First-principles data

At the HSE06 level, Sc2Pd2BiSb (Pm, monoclinic) shows a computed Eg of 0.39 eV.

At the HSE06 level, Ra2InZrO6 (Fm-3m) shows a computed Eg of 0.00 eV.

At the HSE06 level, AsTeSe (C2/m, monoclinic) shows a computed Eg of 0.65 eV.

According to HSE06, Am2Ta2O7 (Fd-3m, cubic) has a computed Eg of 0.00 eV.

According to HSE06, Tl3SeBr (C2/m, monoclinic) has a computed Eg of 0.77 eV.

According to HSE06, Ba4MnTa3O12 (Im-3m, cubic) has a computed Eg of 0.00 eV.

According to r2SCAN, Y3CuSi3 (C2/m, monoclinic) has a computed Eg of 0.00 eV.

At the r²SCAN+rVV10 level, C15H13ClN2O (P21, monoclinic) shows a computed Eg of 3.37 eV.

According to GW (G₀W₀@r²SCAN), Zn3Se2S (Cc, monoclinic) has a computed Eg of 2.94 eV.

At the HSE06 level, Rb4Np3HfS8 (R-3m, rhombohedral) shows a computed Eg of 0.00 eV.

At the GW (G₀W₀@r²SCAN) level, TiSn3O8 (Immm) shows a computed Eg of 4.17 eV.

According to HSE06, C10H9I3N2 (P-1, triclinic) has a computed Eg of 2.15 eV.

At the HSE06 level, perovskite YMnO3 shows a computed Eg of 1.92 eV. Measurements on YMnO3 (P63cm) find an optical gap of 1.35 eV (powder, absorption edge).

At the HSE06 level, CsFeS2 (Immm, orthorhombic) shows a computed Eg of 2.51 eV.

At the r2SCAN level, Tl2PbO4 (Fd-3m, cubic) shows a computed Eg of 1.53 eV.

At the HSE06 level, Ba2Mg3H10 (C2/m, monoclinic) shows a computed Eg of 4.03 eV.

According to r²SCAN+rVV10, ErSCl (Pmmn) (remark: 4f levels left out) has a computed Eg of 3.23 eV.

At the HSE06 level, CsBeMnS3 (Cmcm) shows a computed Eg of 1.17 eV.

At the HSE06 level, CsHoMgCl6 (P312, trigonal) (remark: 4f levels left out) shows a computed Eg of 6.81 eV.

At the HSE06 level, RbClO3 (R3m, rhombohedral) shows a computed Eg of 6.88 eV.

According to HSE06, CsGe2Cl5 (I4/mcm, tetragonal) has a computed Eg of 3.63 eV.

According to r²SCAN+U, BaNdCo2O5 (P4/mmm, tetragonal) (remark: 4f levels left out) has a computed Eg of 0.00 eV.

According to r2SCAN, Ba4SrIr (C2/m, monoclinic) has a computed Eg of 0.00 eV.

At the HSE06 level, ScIn4Cl7 (C2/m, monoclinic) shows a computed Eg of 2.50 eV.

According to r2SCAN, ZrTaV2Ge2 (P4mm) has a computed Eg of 0.00 eV.

At the HSE06 level, Ba2Ho(BO3)2Cl (P21/m, monoclinic) (remark: 4f levels left out) shows a computed Eg of 5.82 eV.

According to HSE06, Pt (I4/mmm, tetragonal) has a computed Eg of 0.00 eV. Measurements on Pt (Fm-3m) find a band gap of 0 eV (a metal, no gap).

According to r²SCAN+U, PbCoOsO6 (P312, trigonal) has a computed Eg of 0.26 eV.

According to HSE06, Rb2ZnU2S6 (C2/m) has a computed Eg of 2.36 eV.

At the r2SCAN level, Ni2RuZn (P4/mmm, tetragonal) shows a computed Eg of 0.00 eV.

According to HSE06, Tl2CdGeSe4 (I-42m, tetragonal) has a computed Eg of 1.12 eV. Measurements on it find a band gap of 1.71 eV (tetragonal).

According to HSE06, Ca5Ge2Te2 (Cmce, orthorhombic) has a computed Eg of 1.51 eV.